Simulation summary

ScVO4 [#2] by r2SCAN → E_f -3.12 eV/atom
ErCuZn2O4 (10-10) [#164] by r2SCAN → surface formation energy 0.97 J m⁻²
Rb2MgHfO2F4 [P4/mmm] by r2SCAN → mass per unit volume 5.68 g/cm³, E_coh 5.30 eV/atom
Ba2IrO4 [#139], neutral O-site vacancy, O-rich by r2SCAN → E_form 3.22 eV
Zn2NiAl2F14 [P-3] by r2SCAN+rVV10 → calculated band gap 1.99 eV
Rb2WS4 [C2/m] by r2SCAN+rVV10 → volume per atom 30.2 Å³ per atom; vs observed: Rb2WS4 (Pnma): volume 29.87 Å³/atom (diffraction)
Mg6AsPN2 [#31] by r2SCAN+rVV10 → net magnetization 0.00 μB per atom
Sc4Hf4C6Bi [#10] by r2SCAN → shear modulus 69 GPa, E-modulus 174 GPa
ZnGa2SnN4 (110) [#36] by r2SCAN → valence band maximum below the vacuum level 5.70 eV
HfCo2Si2 (001) [#139], no spin by r2SCAN → vacuum work function 3.70 eV
Pb8Ti15TcO39N [#8] by r2SCANh → E_f -2.68 eV/atom
Sr4SiTeS [#24] by HSE06 → calculated minimum direct energy gap 1.24 eV
InSbO3 [#148] by rev-vdW-DF2 → volume per atom 17.0 Å³ per atom
Ga2WN4 [Fd-3m] by r2SCAN → E_f -0.33 eV/atom
Be3N2 [#167] by r2SCAN → shear modulus 145 GPa, E-modulus 356 GPa
Mg15BeSnSi15As32 (011) [#1] by r2SCAN → surface formation energy 0.74 J m⁻²
InAlP2 [Pmc21] by a search for surface states (r2SCAN) (remark: may differ on a face or cut of like energy) → calculated total extent of surface states into the band gap 0.11 eV, calculated band gap narrowing due to occupied surface states 0.00 eV, calculated band gap narrowing due to unoccupied surface states 0.11 eV
TiSnO3 [P21/c] by HSE06 → net magnetization 0.00 μB per atom
CsKHf4Sb4ON [#123] by r2SCAN → E_f -1.21 eV/atom
Cs2InAsTe [#53] by r2SCAN+rVV10 → net magnetization 0.00 μB per atom
NaGdNiWO6 [P21] by HSE06 → calculated minimum direct energy gap 4.51 eV, mass per unit volume 7.51 g/cm³, energy above the convex hull of competing phases 10 meV per atom
Nb3Cu2Tl2 [#10] by r2SCAN → volume per atom 19.7 Å³ per atom
Zr2TaSi [P42/n] by r2SCAN → mass per unit volume 8.47 g/cm³, energy above the convex hull of competing phases 118 meV per atom, E_coh 6.51 eV/atom, N(EF) 0.72 per eV per atom
HgBe7Te8 [#160] by r2SCAN+rVV10 → mass per unit volume 5.59 g/cm³, energy above the convex hull of competing phases 38 meV per atom, E_coh 3.37 eV/atom